Calculated properties

r²SCAN+U predicts that Cl13Mn4Na2Ni (P-1) has an atomic volume of 24.3 Å³/atom.
r2SCAN meta-GGA predicts that YMg2Si2 (P42/mnm) has an atomic volume of 20.6 Å³/atom.
r²SCAN+rVV10 predicts that I4SnSr (C2/m) has an atomic volume of 43.0 Å³/atom.
DFT (PBEsol) gives As2Cd3SnTe2 (Pmc21) an atomic volume of 31.6 Å³/atom.
r2SCAN meta-GGA predicts that O2Os (I4/m) has an atomic volume of 11.4 Å³/atom. In the lab, O2Os (P42/mnm) shows a volume of 10.75 Å³/atom (diffraction).
r²SCAN+rVV10 gives magnesiocoulsonite (MgO4V2) an atomic volume of 10.4 Å³/atom. Measurements on it find a volume of 10.66 Å³/atom (diffraction).
r²SCAN+U gives Ca2Fe3LaO8 (R-3m) an atomic volume of 13.6 Å³/atom.
r²SCANh gives Hf5Lu2O13 (P1) an atomic volume of 11.6 Å³/atom.
r²SCAN+rVV10 gives BaHgTe2 (Pnma) an atomic volume of 36.9 Å³/atom.
r²SCAN+D4 predicts that Cl2Hg3Te2 (I213) has an atomic volume of 29.4 Å³/atom. As measured, it has a volume of 29.01 Å³/atom (diffraction).
r²SCAN+rVV10 predicts that orthorhombic GeS (Pnma) has an atomic volume of 21.1 Å³/atom. When it is measured, the volume is 20.54 Å³/atom (diffraction).
r²SCAN+rVV10 predicts that UO(OH)Cl·H2O (P1) has an atomic volume of 12.2 Å³/atom.
r²SCAN+rVV10 gives Ag2FeO4 (Fd-3m) an atomic volume of 12.3 Å³/atom.
r2SCAN meta-GGA predicts that As4Li3LuY2 (R-3m) has an atomic volume of 19.9 Å³/atom.
r²SCAN+U predicts that NiAs-type MnO (P63/mmc) has an atomic volume of 10.8 Å³/atom. As measured, MnO (Fm-3m) has a volume of 10.96 Å³/atom (diffraction).
r2SCAN meta-GGA predicts that Ag2Al3Lu3Pt (P-62m) has an atomic volume of 19.8 Å³/atom.
r²SCAN+rVV10 gives GeOs4Si3 (R3) an atomic volume of 13.7 Å³/atom.
r²SCAN+U predicts that AlCoGdLaO6 (P-1) has an atomic volume of 10.7 Å³/atom.
r2SCAN meta-GGA predicts that V4Ru3Ge (Im-3m) has an atomic volume of 13.7 Å³/atom.
r²SCAN+rVV10 predicts that Cl6Rb2Se (Fm-3m) has an atomic volume of 27.1 Å³/atom. Experiment gives it a volume of 27.59 Å³/atom (diffraction).
r²SCAN+rVV10 gives I2KTl (Amm2) an atomic volume of 39.2 Å³/atom.
r2SCAN meta-GGA gives EuPtSnTl (Cmc21) an atomic volume of 24.3 Å³/atom.
r2SCAN meta-GGA gives AlF6LiNa2 (P21/c) an atomic volume of 10.3 Å³/atom. In experiments on AlF6LiNa2 (P21/c), the volume is 10.65 Å³/atom (diffraction).
r²SCAN0 gives F4Zr (P21/c) an atomic volume of 11.8 Å³/atom. As measured, F4Zr (P42/m) has a volume of 12.04 Å³/atom (293 K, diffraction).
DFT (PBE) predicts that NiO3Sr (P63mc) has an atomic volume of 12.5 Å³/atom.
r2SCAN meta-GGA predicts that CsTl2CuF5 (P4/mbm) has an atomic volume of 19.2 Å³/atom.
r2SCAN meta-GGA gives BHKO5P (P1) an atomic volume of 11.2 Å³/atom.
r2SCAN meta-GGA gives CaSe (P63/mmc) an atomic volume of 26.5 Å³/atom.
r²SCAN+D4 gives Cl5OPS (P1) an atomic volume of 25.8 Å³/atom.
r²SCAN+U gives Fe2MnO4 (C2/m) an atomic volume of 11.1 Å³/atom. Measurements on Fe2MnO4 (Fd-3m) find a volume of 10.96 Å³/atom (diffraction).
r2SCAN meta-GGA gives Ti3Ni2Be7 (R-3m) an atomic volume of 10.7 Å³/atom.
PBE+U gives MnO5V2 (P-1) an atomic volume of 10.9 Å³/atom.